Simulation summary

DFT-PBEsol gives GaAlO₃ (space group R3m) (-2% biaxial strain in the (0001) plane) a perpendicular strain ε⊥ along the (0001) normal of 1.169 %.
DFT-PBEsol predicts that Cd₂Zn₂S₃Se (space group P3m1) (+3% biaxial strain in the (0001) plane) has a lattice parameter a of 4.094 Å, a c-axis lattice parameter of 12.98 Å, a density of 4.679 g/cc, a ⟨dNN⟩ of 2.423 Å, a shortest Zn–neighbor distance in the first coordination shell of 2.325 Å and a maximum distance from Zn to its first-shell neighbors of 2.446 Å.
In experiments on unstrained Ta3Au (Pm-3n), the volume is 17.78 Å³/atom (diffraction). SevenNet-0 (machine-learned potential) gives A15 Ta₃Au (space group Pm3̄n) (+3% biaxial strain in the (110) plane) a V/N of 18.4 A^3/atom.
DFT (LDA) predicts that TiMoCo₄ (space group P6̄m2) has an electronic density of states near the Fermi level (within about 0.4 eV) of 1.581 states/eV per atom, a degree of spin polarisation around EF of -2.55 % and a maximum spin magnetic moment on a single atom of 0.624 μB.
DFT-PBE predicts that Ir₅Co₃Al₈ (space group Pmmm) has a calculated bandgap of 0.00 eV.
DFT-PBEsol predicts that NaAsSeTe (space group R3m) (on the lattice of NaSbSeTe) has a ⟨dNN⟩ of 2.895 Å and a mean As-site bond distance (CN = 6) of 2.861 Å.
DFT (r2SCAN) predicts that In₃GaN₄ (space group P3m1) has a calculated min. direct gap of 0.302 eV.
AM05 gives TaSiC2 (space group P3m1) (+0.5% biaxial strain in the (0001) plane) a V/N of 12.2 A^3/atom.
When unstrained WSe2 (P63/mmc) is measured, the band gap is 1.2 eV (indirect). PBE0 predicts that 2H-WSe₂ (space group P6₃/mmc) (+1% biaxial strain in the (0001) plane) has a calculated bandgap of 2.01 eV.
DFT-PBEsol predicts that ScInGaN3 (space group Cm) has a calculated bandgap of 1.38 eV.
GFN1-xTB (tight binding) predicts that GeSi7 (space group I-42m) (-1.5% biaxial strain in the (001) plane) has a V/N of 21.9 A^3/atom.
DFT-PBEsol predicts that a free-standing 2D crystal of VWS₂Se₂ (+4% uniaxial strain in its plane, at right angles to a shortest lattice vector) has an electronic density of states near the Fermi level (within about 0.2 eV) of 0.550 states/eV per atom, a strain energy per atom of 15.20 meV atom⁻¹ and a uniaxial stress (tension positive) of 4.077 N/m.
GFN1-xTB (tight binding) gives FeTi₂S₂Se₂ (space group C2/m) (at 5 GPa) (remark: doubtful: it relaxed to a cell whose proportions differ from the given one's by over 8%) a V/N of 15.2 A^3/atom.
DFT-PBEsol gives GaInBN₃ (space group P3m1) an electron effective mass m* of 0.16 m0.
PW91 gives WReS₄ (space group P6̄m2) (at 1.5 GPa) a magnetic moment per atom of 0.02 Bohr magnetons per atom.
DFT-PBE predicts that Fe₂C (space group Pnnm) (no spin) (remark: doubtful: it includes the strain energy of another functional's geometry) has an energy relative to the ferromagnetically initialized state of 183.8 meV per Fe atom.
In experiments on GaAs (phase not stated), the band gap is 1.42 eV (300 K, from Varshni fit). hybrid DFT (HSE06) predicts that wurtzite GaAs has a calculated bandgap of 1.41 eV.
DFT (r2SCAN) gives In₂Ga₃AsN₄ (space group P1) (+0.8% uniaxial strain along [001]) an electron effective mass m* of 0.07 m0.
DFT-PBE predicts that K₂Na₃I₅ (space group I4/mmm) has a calculated min. direct gap of 3.663 eV.
PBE+D3(BJ) predicts that W2SeTe3 (space group P3m1) (-2.4% biaxial strain in the (0001) plane, other dimensions held) has a ⟨dNN⟩ of 2.650 Å, a shortest W–neighbor distance in the first coordination shell of 2.541 Å and a maximum distance from W to its first-shell neighbors of 2.711 Å.
rev-vdW-DF2 gives WMo₃Te₈ (space group Pmm2) (-1.6% biaxial strain in the (010) plane) (remark: doubtful) a strain energy per atom of 6.524 meV atom⁻¹.
DFT (r2SCAN) predicts that ZrTa6C7 (space group R-3m) (at 4 GPa) has an electronic density of states near the Fermi level (within about 0.4 eV) of 0.277 states/eV per atom.
PBE+D3(BJ) predicts that WPI (space group P6̄m2) has an enthalpy of formation of 0.21 eV atom⁻¹.
In the lab, unstrained AlSb (zincblende, F-43m) shows a band gap of 1.58 eV (300 K). GW (G₀W₀@LDA) gives wurtzite AlSb (+1.5% biaxial strain in the (0001) plane) a calculated bandgap of 1.08 eV.